the AgAsO₂(001) surface (C2) (12.6 Å thick) was studied in DFT (PBEsol), where its ionization potential equals 5.18 eV.
the ordered Sn₀.₂₅Si₀.₂₅Ge₀.₅(112̄0) surface (P3m1) (4.1 Å layer with hydrogen surface passivation) was studied in DFT-LDA, where its ionization potential equals 5.29 eV.
The (100) surface of GeSiO4 (Cmmm) (9.1 Å film) was studied in PBE+D3(BJ), where its ionization potential equals 7.67 eV.
the GaB₂N₂As(010) surface (Cm) (9.1 Å thick) was studied in PBE0@PBE (remark: doubtful: the cells may differ in a second way, such as a distortion that only some of them made, so their differences needn't come from the stated change), where its ionization potential equals 5.92 eV.
Within revTPSS, a nanosheet of ordered Sn₀.₇₅Ge₀.₂₅O (P2₁) (1 monolayer) (remark: doubtful) is found to have an ionization potential of 5.20 eV.
The (11-20) surface of CuPt-ordered In2AsSb (R3m) (8.9 Å film) was studied in DFT (PBE), where its ionization potential equals 4.62 eV.
the alpha-Ga₂O₃(0001) surface (9.0 Å thick) was studied in HSE06@PBE, where its ionization potential equals 7.98 eV.
Within LDA+SOC, a nanosheet of α-GeS (thickness of 4 layers) is found to have an ionization potential of 5.10 eV. Experiment gives GeS (orthorhombic layered, Pnma) an ionisation energy of 5.74 eV (XPS).
Within B3LYP, the w-InN(112̄0) surface (5.4 Å thick) is found to have an ionization potential of 5.98 eV.
Within PBE+D3(BJ), a nanosheet of WSSe (Pm) (thickness of 2 layers) (remark: doubtful) is found to have an ionization potential of 4.97 eV.
the ordered ZnSe₀.₅Te₀.₅(112̄0) surface (P3m1) (8.2 Å thick) was studied in HSE06@PBE, where its ionization potential equals 5.99 eV.
A sheet of Al2TeSe was studied in HSE06@PBE (remark: doubtful), where its ionization potential equals 5.72 eV.
Within MS2, the RbBSe₃(010) surface (P2₁/c) (6.1 Å thick) is found to have an ionization potential of 4.00 eV.
Within DFT (PBEsol), the In₂GaPAs₂(112̄0) surface (P3m1) (6.2 Å thick) is found to have an ionization potential of 5.04 eV.
the In₂GaSb₃(100) surface (I4̄m2) (4.5 Å thick) was studied in DFT (PBEsol), where its ionization potential equals 4.77 eV.
the trigonal LiNbO₃(112̄0) surface (10.3 Å thick) was studied in DFT-LDA, where its ionization potential equals 7.28 eV.
Within DFT (PBE), the (001) surface of baddeleyite-type NbNO (P21/c) (10.3 Å film) is found to have an ionization potential of 6.82 eV.
Within HSE06@PBE, the AgLiCl₂(101̄0) surface (R3̄m) (4.3 Å thick) is found to have an ionization potential of 6.34 eV.
The (100) surface of Si3GeSn2 (I-4m2) (8.3 Å film, hydrogen-capped) was studied in PW91, where its ionization potential equals 4.49 eV.
The (110) surface of zinc-blende InP (F-43m) (4.2 Å film) was studied in HSE06@PBE, where its ionization potential equals 5.78 eV. In experiments on it, the ionisation energy is 5.69 eV (zincblende, (110) face, 300 K, photoemission).
A (112̄0) slab of AlBN₂ (~7 Å thick ({110} of the parent cubic lattice)) was studied in DFT (PBEsol), where its ionization potential equals 4.87 eV.
Within DFT-LDA, the ordered Ge₀.₇₅Si₀.₂₅(101̄0) surface (P6₃mc) (10.4 Å layer with hydrogen surface passivation) is found to have an ionization potential of 4.55 eV.
Within DFT (PBEsol), the LiAgCo₂O₄(010) surface (C2/m) (5.7 Å thick) is found to have an ionization potential of 4.49 eV.
the Pb₃Sn₂S₄Se(112̄0) surface (R3m) (4.2 Å thick) was studied in WC, where its ionization potential equals 4.59 eV.
Within PW91, the (110) surface of rutile (TiO₂) (16.2 Å thick) is found to have an ionization potential of 7.30 eV. Measurements on the (110) surface of TiO2 (P42/mnm) find an ionisation energy of 7.67 eV (single crystal, (110) face, UPS work function plus XPS valence-band edge).
Within DFT (PBE), the (100) surface of Mg5ZnO6 (C2/m) (19.2 Å film) is found to have an ionization potential of 5.04 eV.
A (100) slab of ordered Mg₀.₈Zn₀.₂O (~9 Å thick ({211} of the parent cubic lattice)) was studied in HSE06 hybrid DFT, where its ionization potential equals 5.25 eV.
Within PBE+D3(BJ), a nanosheet of ordered In₀.₅Ga₀.₅S (R3m) (thickness of 2 layers) (remark: doubtful) is found to have an ionization potential of 6.33 eV.
The (110) surface of Ba2Te3 (I41md) (7.0 Å film) was studied in WC, where its ionization potential equals 4.04 eV.
Within r2SCAN meta-GGA, the ordered Si₀.₅Ge₀.₂₅Sn₀.₂₅(112̄0) surface (P3m1) (6.2 Å layer with hydrogen surface passivation) is found to have an ionization potential of 5.22 eV.
Within WC, the KCaCO₃F(112̄0) surface (P6̄m2) (7.7 Å thick) is found to have an ionization potential of 5.42 eV.
the monoclinic InGaO₃(100) surface (19.4 Å thick) was studied in DFT (PBE), where its ionization potential equals 6.65 eV.